Simulation summary

Compound  Symmetry  Case  Method  Remark  Result  measured
Ag$_6$F$_{12}$Zn  R$\bar{3}$  -  r²SCAN  may be too low, without LO-TO splitting  max. phonon frequency 458 cm-1  -
CaLa2Te4  I-42d  -  r2SCAN+SOC  -  intrinsic conductivity per unit relaxation time (σ/τ) at T = 600 K 1.3e-05 ×10¹⁸ per Ω m s; intrinsic conductivity per unit relaxation time (σ/τ) at T = 900 K 0.0020 ×10¹⁸ per Ω m s  -
K4CdV5O15Cl  P4  -  r²SCAN  -  frequency of the highest polar LO mode 1050 cm-1  -
ClCu$_3$S$_3$Te  R3m  -  r²SCAN  -  V/N 20.0 Å3/atom  volume 20.25 Å³/atom (diffraction)
Ba$_3$F$_3$Se  R$\bar{3}$  -  r2SCAN+rVV10  -  vibrational Helmholtz energy A$_{vib}$ at 50 K 25 meV per atom; vibrational Helmholtz energy A$_{vib}$ at 100 K 20 meV per atom; vibrational Helmholtz energy A$_{vib}$ at 200 K -3 meV per atom; vibrational Helmholtz energy A$_{vib}$ at 298 K -38 meV per atom; vibrational Helmholtz energy A$_{vib}$ at 600 K -187 meV per atom; vibrational Helmholtz energy A$_{vib}$ at 1000 K -444 meV per atom  -
Y6MnSn2S14  P3  at 600 K  r²SCAN  -  50% thermal conductivity accumulation frequency at 100 nm grain size 38 cm-1; 90% thermal conductivity accumulation frequency at 100 nm grain size 123 cm-1  -
Ba$_4$BiOSb  I4mm  -  HSE06  -  high-frequency relative permittivity 8.07; refractive index n 2.84; Δn 0.086; sub-gap reflectivity R 0.230; electronic polarizability 43.0 Å³ per formula unit  -
AuNa$_5$O$_4$  C2/m  -  r²SCAN  -  average frequency weighted by the Na partial VDOS 217 cm-1; average frequency weighted by the Au partial VDOS 138 cm-1; average frequency weighted by the O partial VDOS 389 cm-1  -
triclinic magnesium pyroborate  -  at 600 K  r²SCAN  -  phonon frequency below which 50% of the heat is carried 107 cm-1; phonon frequency below which 90% of the heat is carried 304 cm-1  -
Al$_2$As$_2$Cs$_2$O$_9$  P$\bar{1}$  hole carriers  HSE06+SOC  The holes are so heavy that they may hop rather than move in bands, which the calculation assumes  Seebeck coefficient S at T = 600 K and doping concentration 1e+18 cm⁻³ 838 μV/K; Seebeck coefficient S at T = 600 K and doping concentration 1e+19 cm⁻³ 639 μV/K; Seebeck coefficient S at T = 600 K and doping concentration 1e+20 cm⁻³ 441 μV/K; Seebeck coefficient S at T = 600 K and doping concentration 1e+21 cm⁻³ 243 μV/K  -
CrB-type CoTh  -  -  r²SCAN  -  root-mean-square Fermi velocity 0.59 ×10⁶ m/s; logarithmic moment ω$_{ln}$ of the Eliashberg function 9.6 meV; λ-weighted rms phonon frequency √⟨ω²⟩ 12 meV; λ⟨ω²⟩ 66 meV²; energy below which phonons contribute 50% of the EPC constant λ 10 meV; phonon cutoff energy 22 meV  -
LiTiO(PO4)  Pnma  at 300 K  r²SCAN  -  50% thermal conductivity accumulation frequency at 100 nm grain size 97 cm-1; 90% thermal conductivity accumulation frequency at 100 nm grain size 482 cm-1  -